DFT results

r2SCANh predicts that TiPdPb [F-43m] has a volume of 20 A^3/atom.

r²SCAN gives K2SnH6 [Fm-3m, cubic] a volume of 15 A^3/atom.

r2SCAN+rVV10 gives Pr2O2Se [P-3m1] a volume of 20 A^3/atom. Experiment gives it a volume of 19.66 Å³/atom (diffraction).

r2SCAN+rVV10 predicts that germanium(IV) selenide (GeSe2) [Fdd2, orthorhombic] has a volume of 29 A^3/atom.